Computed values

RbAg2YCl6 (R-3), on the lattice of KAg2YCl6
functional: GW (G0W0@HSE06)
calculated bandgap: 5.91 eV

LiPd2Sn (Fm-3m)
functional: r2SCAN
density: 9.017 g cm⁻³
mean nearest-neighbor separation: 2.725 angstrom
lattice parameter along the a axis: 6.294 angstrom
Li-site bond length averaged over the 8 nearest neighbours: 2.725 angstrom
measured: a = 6.264 Å (diffraction)

MgSc2Au (P4/mmm)
functional: MACE-MPA-0 (machine-learned potential)
mean atomic volume: 21.2 Å³ per atom

KNa2Au3SbP (R3m)
functional: WC
mean atomic volume: 24.6 Å³ per atom

In2O2ClBr (Pmm2)
functional: HSE06+D3(BJ)
mean atomic volume: 19.9 Å³ per atom

Nb2Ir3Pt3 (Fmmm)
functional: HSE06
aggregate compressional wave velocity VP: 5.366 km/s
polycrystalline transverse sound velocity: 2.964 km/s
Debye temperature from elastic constants: 398.5 K

Cs4Cu3Ag (Pmm2)
functional: HISS
mean atomic volume: 43.6 Å³ per atom

PdCuZn2 (P4/mmm)
functional: rMS-RPBEl
D(E) averaged from about 0.2 eV below to about 0.2 eV above EF: 0.358 states/eV per atom
Fermi-surface average of vF: 8.064 10⁵ m/s

Fr4ZnAs2 (R-3m), same cell size and shape as Fr4ZnP2
functional: rVV10
lowest Γ-point phonon frequency excluding acoustic modes (imaginary reported as negative): 21.82 1/cm

SrZrSb (I4/mmm)
functional: r2SCAN
D(E) averaged from about 0.2 eV below to about 0.2 eV above EF: 0.923 states/eV per atom

ZrTaSn2S8 (C2/m)
functional: TM
D(E) averaged from about 0.4 eV below to about 0.4 eV above EF: 0.262 states/eV per atom

Ga2S2Se (Cc), -3% biaxial strain in the (001) plane
functional: rSCAN
strain energy Es: 11.74 meV/atom
mean biaxial stress (tension positive): -2.731 GPa

Al2Tl2SSe3 (P3m1), (0001) biaxial strain, ε = -1%
functional: r2SCAN+SOC
strain energy Es: 1.809 meV/atom
mean biaxial stress (tension positive): -1.277 GPa

TaZrCGe (P-6m2)
functional: PBEsol
mean atomic volume: 14.9 Å³ per atom

Pd5In (P-62m)
functional: HISS
D(E) averaged from about 0.2 eV below to about 0.2 eV above EF: 0.359 states/eV per atom

Ge5Si3 (Amm2)
functional: PET-OMAD-S (machine-learned potential)
mean atomic volume: 21.6 Å³ per atom

Be2Sn2P3Sb (C2)
functional: r2SCAN
lattice parameter along the a axis: 12.44 angstrom
lattice constant b: 5.585 angstrom
cell length c: 5.572 angstrom
density: 4.492 g cm⁻³
mean nearest-neighbor separation: 2.312 angstrom
cell angle beta (conventional cell): 116.1 °

Ag3Cu2 (Fmmm)
functional: r2SCAN
D(E) averaged from about 0.4 eV below to about 0.4 eV above EF: 0.262 states/eV per atom

TaCo3Zn2 (P4/mmm)
functional: r2SCAN
remark: doubtful
heat of formation: -0.03 eV per atom

CoC2N2S2 (C2/m)
functional: rVV10
remark: doubtful
lowest Γ-point phonon frequency excluding acoustic modes (imaginary reported as negative): 45.26 1/cm

Cd2HgSeTe2 (P3m1)
functional: PET-OMAD-S (machine-learned potential)
lowest Γ-point phonon frequency excluding acoustic modes (imaginary reported as negative): 21.56 1/cm
κl,avg (300 K): 1.193 W/(m K)
phonon thermal conductivity perpendicular to the c-axis at 300 K: 1.322 W/(m K)
c-axis κ_lat at 300 K: 0.934 W/(m K)
direction-averaged lattice contribution to the thermal conductivity at 300 K with every element isotopically pure: 1.198 W/(m K)

CdGaAsS (R3m), (0001) biaxial strain, ε = +2%
functional: LDA
strain energy Es: 7.593 meV/atom
mean biaxial stress (tension positive): 2.620 GPa

Ti4NiAl (I422)
functional: LDA
heat of formation: -0.18 eV per atom

CsAuC2 (P42/mmc)
functional: r2SCAN+SOC
mean atomic volume: 29.7 Å³ per atom